Calculated properties

wurtz-stannite Cu2ZnSiS4, +0.75% axial strain in the [001] direction / PBEsol / theoretical smallest direct gap 1.339 eV [experiment: unstrained Cu2ZnSiS4 (wurtz-stannite, Pmn21): smallest direct gap = 3.48 eV (single crystal, E parallel to c, extrapolated to 0 K, piezoreflectance)]
AgCd2AlSe4 (I-4, tetragonal), at 2 gigapascals / GW (G₀W₀@r2SCAN) / theoretical smallest direct gap 1.906 eV
SnB2TiS6 (R-3, rhombohedral) / TM / theoretical smallest direct gap 0.361 eV
ferroelectric LiTaO3 (R3c) / GW (G₀W₀@PBEsol) / theoretical smallest direct gap 5.574 eV [experiment: smallest direct gap = 4.9 eV (298 K)]
AlVO4 (F-43m), at 3 GPa / HSE06 / theoretical smallest direct gap 5.380 eV
wurtzite ZnS (P6_3mc, hexagonal) / PBEsol+D3(BJ) / theoretical smallest direct gap 2.071 eV [experiment: band gap = 3.91 eV (2H, 2 K, gap at Gamma)]
KSnBrI2 (P2_1/m, monoclinic) / HSE06 / theoretical smallest direct gap 3.041 eV
Li2AgAsS4 (I-42m, tetragonal), +4.5% (100) biaxial strain, out-of-plane dimension fixed / HSE03+SOC / theoretical smallest direct gap 2.614 eV
ordered Sn0.25Si0.75 (R3m, rhombohedral), -1.6% (0001) biaxial strain / GW (G₀W₀@HSE06) / theoretical smallest direct gap 1.352 eV
CdAlSbSe (R3m, rhombohedral), -2% (0001) biaxial strain / MN15-L / theoretical smallest direct gap 1.025 eV
FrRbAg2Te2 (P-3m1, trigonal) / AM05 / theoretical smallest direct gap 0.407 eV
Rb2HfF6 (Fm-3m, cubic) / DD-r2SCANH / theoretical smallest direct gap 13.03 eV
Hf3SnO8 (I-42m) / HSE06 / theoretical smallest direct gap 5.603 eV
BaSiP2O8 (C2/m), at 1.5 GPa / DD-r2SCANH / theoretical smallest direct gap 9.723 eV
ordered GeS0.5Te0.5 (R3m, rhombohedral) / HSE06 / theoretical smallest direct gap 1.005 eV
half-Heusler TiPtGe (F-43m, cubic), +1% axial strain in the [001] direction / GLLB-SC / theoretical smallest direct gap 2.282 eV
Sc5InAlN7 (R3m) / HSE06 / theoretical smallest direct gap 2.503 eV / hole mass (harmonic mean over directions) 0.595 m_e
Al2Se5 (I4/m, tetragonal), at the lattice parameters of In2Se5 / PBEsol+D3(BJ) / theoretical smallest direct gap 1.661 eV
Zn2SnSe4 (I-4, tetragonal) / r2SCAN / theoretical smallest direct gap 1.261 eV
SrCu2SiS4 (I-42m), +3.6% biaxial strain in the (001) plane, other dimensions held / HISS / theoretical smallest direct gap 3.094 eV / energy relative to the unstrained cell 25.07 meV/atom / mean in-plane stress, positive in tension 5.093 GPa [experiment: unstrained SrCu2SiS4 (P31): smallest direct gap = 3.4 eV (powder, diffuse reflectance)]
NaLi2YP2 (P-3m1, trigonal) / r2SCAN0 / theoretical smallest direct gap 2.989 eV
NaLi2P (Fm-3m, cubic) / HSE12 / theoretical smallest direct gap 3.530 eV
ZnGeO3 ilmenite / r2SCAN+rVV10 / theoretical smallest direct gap 3.389 eV
HfZr2O6 (P-31m, trigonal) / r2SCANh / theoretical smallest direct gap 5.041 eV
InGa2Al3Sb6 (P3m1, trigonal), at 2 gigapascals / PBEsol / theoretical smallest direct gap 0.165 eV
MgGeO3 (Cmcm), on the lattice of MgSiO3 / PBEsol / theoretical smallest direct gap 3.987 eV [experiment: unstrained MgGeO3 (Pbca): optical gap = 5.68 eV (polycrystal, 295 K, diffuse reflectance)]
HgP2 (Pna21), +1.5% uniaxial strain along [001], other dimensions held / DD-PBE0+SOC / theoretical smallest direct gap 1.698 eV
In2Ga3BN6 (Pmm2, orthorhombic) / r2SCAN / theoretical smallest direct gap 1.006 eV
AlB2N3 (P-4m2), at 3 GPa / PBEsol / theoretical smallest direct gap 3.202 eV
NaBaScWO6 (F-43m, cubic) / B1WC / theoretical smallest direct gap 3.613 eV
RbYS2 (R3m, rhombohedral) / LDA / theoretical smallest direct gap 2.772 eV
Ge3S5Se (Cm, monoclinic), +3% (001) biaxial strain, out-of-plane dimension fixed / vdW-DF3-opt2 / theoretical smallest direct gap 0.244 eV